First-principles data

cubic ordered Cd0.25Zn0.75Se (No. 215) by HSE06 => calculated band gap 2.04 eV; vs lab value: Cd0.25Zn0.75Se (alloy, F-43m): band gap 2.46 eV (film, 15 K, photoluminescence)